1. GeHfO3 (space group R3m): SG4 theoretical band gap 3.53 eV
2. orthorhombic AlGa$_2$InAs$_4$ (space group Pmm2), using the InGa$_2$AlP$_4$ cell parameters: HSE theoretical band gap 1.82 eV
3. K4Na2Li2Te3Se (space group Fmm2): GGA-PBEsol theoretical band gap 2.17 eV
4. trigonal W$_2$HfC$_3$ (space group P$\bar{3}$m1): HISS+SOC theoretical band gap 0.00 eV
5. triclinic AlInBeTe$_3$Se (space group P1): GGA-PBEsol theoretical band gap 0.90 eV
6. rhombohedral GaS (space group R$\bar{3}$m), -3% axial strain in the [11$\bar{2}$0] direction: revPBE0 theoretical band gap 3.14 eV; vs experimental value: GaS (3-layer polytype, R-3m): band gap = 2.55 eV (film, room-temperature photoluminescence)
7. tetragonal MnBa$_2$O$_2$Cl$_2$ (space group I4/mmm), using the Sr$_2$MnO$_2$Cl$_2$ cell parameters: rVV10 theoretical band gap 0.00 eV
8. tetragonal AuK$_2$H$_5$ (space group I4mm): HSE theoretical band gap 2.55 eV
9. cubic GaZnHf$_2$ (space group Fm$\bar{3}$m): vdW-DF3-opt2 theoretical band gap 0.00 eV
10. rhombohedral Ta$_3$Sb$_2$ (space group R$\bar{3}$m): HSE theoretical band gap 0.00 eV
11. hexagonal Al$_2$ScN$_3$ (space group P$\bar{6}$m2), uniaxial strain ∥ [1$\bar{1}$00]: +1.5%, transverse dimensions constant: HSE theoretical band gap 3.62 eV
12. MnCoNi2Te8 (space group C2/m): r2SCAN+rVV10 (remark: not the ground state) theoretical band gap 0.00 eV